At the PBE level, ZrHf<sub>3</sub>N<sub>4</sub> [#221] shows a density of electronic states g(E) within roughly 0.2 eV on either side of the Fermi level of 0.318 states/eV per atom.
At the PBEsol level, AlB2-type HfB2 [P6/mmm] shows a C33 of 474.9 GPa, a C44 of 277.6 GPa, an ω<sub>max</sub>(Γ) of the simulation cell of 823.7 1/cm, a Poisson's ratio (Voigt–Reuss–Hill average) of 0.135, a longitudinal wave speed c<sub>L</sub> in a polycrystal of 7.311 km/s and a v<sub>t</sub> (polycrystal) of 4.751 km/s. Experimentally, it has a Poisson's ratio of 0.12 (polycrystal).
At the TPSS level, Sc<sub>2</sub>InN<sub>3</sub> [#139] (ε_[001] = +2.4%, uniaxial) shows a theoretical band-gap energy of 0.52 eV.
At the PBE level, Cs<sub>2</sub>PtC<sub>2</sub> [#164] shows a theoretical lowest direct bandgap of 1.306 eV.
According to PBE, BaAlGa [#187] has an E<sub>form</sub> of -0.34 eV atom⁻¹.
According to optB88-vdW, Hf<sub>2</sub>VCN<sub>2</sub> [#156] has a density of electronic states g(E) within roughly 0.2 eV on either side of the Fermi level of 0.387 states/eV per atom.
According to PBEsol, VPdSi [#129] has an E<sub>form</sub> of -0.17 eV atom⁻¹.
At the LDA level, RuNiAl2 [Fm-3m] shows a theoretical band-gap energy of 0.00 eV.
According to SevenNet-l3i5 (machine-learned potential), MgHgS<sub>2</sub> [#115] has a bulk elastic modulus of 46 GPa.
At the PBEsol level, Mo<sub>2</sub>CSi [#25] shows an electron-phonon resistivity at 300 K of 28.6 μΩ cm.
At the GW (G0W0@LDA) level, Al<sub>3</sub>AsSb<sub>2</sub> [#156] shows a theoretical lowest direct bandgap of 0.768 eV.
According to PBEsol, rock salt niobium(IV) carbide has a cell volume per atom of 11.0 Å^3/atom. When it is measured, the volume is 11.16 Å³/atom (diffraction).